DFT results

NiAl2 (space group Immm) by LDA => mean density of states in a window of roughly ±0.2 eV centred on EF 0.262 states/eV per atom, average vF 7.879 10⁵ m/s
GeSi2N4 (space group P21/m), uniaxial [001] strain of +1%, laterally clamped by GFN1-xTB (tight binding) => average electron effective mass 0.92 m₀
GaAlCu2O4 (space group P-3m1) by GW (G0W0 from PBE) => computed energy gap 2.3 eV [measured: CuAl0.5Ga0.5O2 (alloy, R-3m): band gap 2.84 eV (optical absorption)]
Si8CGe7 (space group C2), biaxial ε∥ = +1.5%, (001) plane by PBEsol => computed lowest direct band-gap energy E_dir 0.335 eV
Sn3SiO8 (space group R-3) by HSE06@PBE => computed lowest direct band-gap energy E_dir 2.605 eV
K2ClBr (space group R-3m) by SevenNet-l3i5+D3(BJ) (machine-learned potential) => lowest q = 0 optical phonon frequency ν_opt (minus sign if imaginary) 83.99 cm⁻¹
L12 Cu3Pt by optB88-vdW => average volume per atom 13 Å3/atom
NiWF6 (space group R-3) by PBE (remark: doubtful) => bulk modulus K 54 GPa
PbO, 2D sheet, +6% in-plane uniaxial strain perpendicular to the shortest lattice vector by PBEsol => electron affinity χ 2.0 eV
In3Sc2AlN6 (space group P31m), on the lattice of In3AlGa2N6 by PBE0 => computed energy gap 3.6 eV
WNb3O8 (space group Cmmm) by r2SCAN => lattice parameter a 6.987 Å, unit-cell parameter b 7.019 Å, lattice constant c 5.697 Å, theoretical density 7.020 g cm⁻³, average nearest-neighbour interatomic distance 1.999 Å
Si3GeN4SeO (space group P1) by PBEsol => average volume per atom 13 Å3/atom
AlCoLa2O6 (space group P4/mmm), biaxial ε∥ = +1%, (100) plane by MACE-MPA-0 (machine-learned potential) => strain energy Es 2.281 meV atom⁻¹, avg. in-plane stress (+ = tension) 3.142 GPa
Sn3Si5 (space group C2/c) by PET-OMAD-S (machine-learned potential) => enthalpy of formation 0.1 eV atom⁻¹
Ga2Cu3Ag3 (space group P-6m2) by LDA (VWN) => mean density of states in a window of roughly ±0.2 eV centred on EF 0.304 states/eV per atom
Fe3Pd (space group C2/m), keeping the MnFe3 lattice by PBE => total magnetic moment per atom 0.0 μB per atom
BaLaSn2O6 (space group R32), at 12 GPa by PBE => average volume per atom 14 Å3/atom
RuZrC (space group P-62m), biaxial ε∥ = -1.2%, (11-20) plane by BLYP => mean density of states in a window of roughly ±0.2 eV centred on EF 0.527 states/eV per atom, strain energy Es 4.614 meV atom⁻¹, avg. in-plane stress (+ = tension) -4.500 GPa
SnHfBaSrO6 (space group P4/mmm) by MACE-MPA-0 (machine-learned potential) => bulk modulus K 146 GPa
rutile-type SiO2, uniaxial strain ε = +3% along [110] by PBE0@PBE => computed energy gap 8.0 eV [measured: unstrained SiO2 (P42/mnm): optical gap 8.75 eV (single crystal, 290 K, optical absorption threshold)]
AlFeCrSb (space group P21), uniaxial [001] strain of +2%, laterally clamped by PBE (remark: doubtful: the average over energy may be far from the value at the Fermi level itself, and can even change the other way) => mean density of states in a window of roughly ±0.2 eV centred on EF 0.545 states/eV per atom, degree of spin polarisation around EF -41.48 %
Au5Ag3 (space group I4/mmm), +2% (110) biaxial strain, out-of-plane dimension fixed by PBE (remark: doubtful: the k-mesh, or the interpolation on it, may be too coarse) => mean density of states in a window of roughly ±0.2 eV centred on EF 0.287 states/eV per atom
NiRu11 (space group Pmm2) by r2SCAN => mean density of states in a window of roughly ±0.4 eV centred on EF 0.877 states/eV per atom
ZrHfN (space group Cmmm), uniaxial [010] strain of +2%, laterally clamped by optB86b-vdW => computed energy gap 0.0 eV
TiHfO4 (space group Pmc21), biaxial ε∥ = +0.75%, (100) plane by PET-OMAD-S (machine-learned potential) => strain energy Es 0.754 meV atom⁻¹, avg. in-plane stress (+ = tension) 1.047 GPa
KScHf2O6 (space group Amm2) by GW (G0W0 from PBEsol) => computed lowest direct band-gap energy E_dir 6.081 eV
rock-salt CdS, initial structure: rock salt by PBEsol+D3(BJ) => average volume per atom 19 Å3/atom [measured: CdS (F-43m): volume 24.81 Å³/atom (diffraction)]
Nb4HfC2N3 (space group R3m), 16 GPa by PBEsol => lattice parameter a 3.084 Å, lattice constant c 37.91 Å, theoretical density 9.826 g cm⁻³, average nearest-neighbour interatomic distance 2.169 Å, minimum first-shell coordination distance d_min of N 2.152 Å, first-shell N bond distance (max.) 2.216 Å
Hf2ZrNbO8 (space group Pmm2) by SevenNet-l3i5 (machine-learned potential) => average volume per atom 11 Å3/atom
VLaLiAs2 (space group Pmmm), ↑↓↑↓ spin stacking of (010) planes by WC => computed energy gap 0.0 eV
HfTiSi4 (space group P2/c) by PBEsol => mean density of states in a window of roughly ±0.4 eV centred on EF 0.338 states/eV per atom
Ta2Zn2O7 (space group Fd-3m) by RPBE => average electron effective mass 0.32 m₀